Formula	Symmetry	System	Theory	Remark	Result	expt.
alpha′-NaV2O5	-	-	HSE03	-	largest spin moment on one atom 0.415 μB	-
Cu3TeS3Cl	R3m, No. 160	+0.5% biaxial strain in the (11-20) plane	LDA	-	hole mass (harmonic mean over directions) 0.877 m_e	-
Sc2AlBiO6	R3, No. 146	-	GGA-PBEsol	-	lattice constant a 5.384 Å; lattice constant c 13.71 Å; density 6.106 g/cm³; mean distance to the nearest neighbour 2.008 Å; shortest distance from Bi to its first shell of neighbours 2.311 Å; longest distance from Bi to its first shell of neighbours 2.458 Å	-
In4GaAlAs6	P3m1	-	GGA-PBEsol	doubtful	elastic constant C44 23.81 GPa; Poisson's ratio (Hill average) 0.299; Vickers hardness (empirical estimate) 4.141 GPa; longitudinal speed of sound in a polycrystal 4.258 km/s; transverse speed of sound in a polycrystal 2.279 km/s; elastic Debye temperature 254.7 K	-
NbMoN2	P-6m2	-	GGA-PBEsol	-	lattice constant a 2.895 Å; lattice constant c 11.22 Å; density 8.842 g/cm³; mean distance to the nearest neighbour 2.175 Å; shortest distance from N to its first shell of neighbours 2.158 Å; longest distance from N to its first shell of neighbours 2.208 Å	-
Ga2AlN3	Cm, No. 8	+1.5% biaxial strain in the (100) plane	GGA-PBEsol	-	computed smallest direct gap 2.327 eV	Ga2AlN3 (alloy, P63mc): band gap 4.09 eV (film, photoluminescence peak)
ZnGa2S4	Ama2, No. 40	-	PET-MAD-S 1.6 (machine-learned potential)	-	formation energy -0.9 eV per atom	-
GaAs	-	-	GFN1-xTB (tight binding)	-	volume 24 Å³ per atom	volume 22.59 Å³/atom (diffraction)
ThBi	Pm-3m	on the lattice of ThSb	r²SCAN	-	density of states within about 0.2 eV of the Fermi level 0.946 states/eV per atom; mean Fermi velocity 4.174 10⁵ m/s	-
Be5Hf	P6/mmm, No. 191	+1.5% shear strain between [1-100] and [0001]	GGA-PBE	-	mean distance to the nearest neighbour 2.226 Å; shortest distance from Hf to its first shell of neighbours 2.616 Å; longest distance from Hf to its first shell of neighbours 2.862 Å	-
Y2CdO4	I4/mmm, No. 139	at 4 GPa	GGA-PBEsol	-	volume 13 Å³ per atom	-
In2GaAlP4	Cm, No. 8	-	r2SCAN+D3(BJ)	-	hole mass (harmonic mean over directions) 0.241 m_e	-
Tl6NbAsSe8	P-43m, No. 215	-3% biaxial strain in the (001) plane	GGA-PBE	-	electron effective mass 0.35 electron masses	-
YF3	Fm-3m, No. 225	on the lattice of BiF3	mBJ	-	computed band gap 6.2 eV	-
Al3AsSb2	Imm2, No. 44	-	GGA-PBEsol	-	volume 27 Å³ per atom	-
In3Sb2As	P3m1	-	GGA-PBE	-	volume 34 Å³ per atom	-
FePtB2	I-4m2, No. 119	-	GGA-PBEsol	-	density of states within about 0.2 eV of the Fermi level 0.621 states/eV per atom; spin polarisation near the Fermi level -71.53 %; largest spin moment on one atom 0.801 μB	-
AuIn3	Pm-3n	on the lattice of AuTl3	r²SCAN	-	mean distance to the nearest neighbour 3.086 Å; mean distance from the In site to its 14 nearest neighbours 3.483 Å	-
CSiO4	C222_1, No. 20	-	GGA-PBE	-	formation energy -1.7 eV per atom	-
PbGe	F-43m, No. 216	-0.8% uniaxial strain along [111]	GGA-PBEsol	-	volume 31 Å³ per atom	-
Ta2W3N5	P-6m2, No. 187	-	PET-OMat-S (machine-learned potential)	-	shear modulus (Hill average) 150.5 GPa; Young's modulus (Hill average) 393.6 GPa; elastic constant C11 591.2 GPa; elastic constant C12 188.8 GPa; elastic constant C13 229.9 GPa; elastic constant C33 593.4 GPa	-
Cd3Se2Te	P3m1, No. 156	-	r²SCAN	-	volume 31 Å³ per atom	-
InGa2As3	I-4m2, No. 119	-	GGA-PBEsol	-	lattice constant a 4.101 Å; lattice constant c 17.46 Å; density 5.417 g/cm³; mean distance to the nearest neighbour 2.491 Å	-
RbCrNb2O7	Pmc21	-	PBE+U	-	largest spin moment on one atom 3.010 μB	-
LuRhCo	Imma	-	GGA-PBEsol	-	longest distance from Rh to its first shell of neighbours 3.021 Å	-
Pt3CoGe2Si2	Pm, No. 6	-	SCAN	-	density of states within about 0.2 eV of the Fermi level 0.271 states/eV per atom	-
Hf2TeSeS2	-	sheet	r²SCAN	-	electron effective mass 0.41 electron masses	-
ordered Zr0.5Ti0.5I4	C2, No. 5	-	HSE	-	computed band gap 2.0 eV	-
MoSSe	-	nanosheet	optB86b-vdW	-	electron affinity 4.2 eV	-
WMo2	I4/mmm, No. 139	-	GGA-PBE	-	density of states within about 0.2 eV of the Fermi level 0.579 states/eV per atom; Drude plasma energy (mean over directions) 7.871 eV; Drude plasma energy (in the basal plane) 7.861 eV; Drude plasma energy (along c) 7.890 eV; resistivity times mean free path, ρλ (mean over directions) 6.935 10⁻¹⁶ Ω m²; resistivity times mean free path, ρλ (in the basal plane) 7.079 10⁻¹⁶ Ω m²	-
TiFe3O6	R3	-	r²SCAN	-	magnetic moment 0.4 μB per atom	-
La2Rh2In	P4/mbm	on the lattice of La2Rh2Cd	rSCAN	-	density of states within about 0.2 eV of the Fermi level 0.520 states/eV per atom	-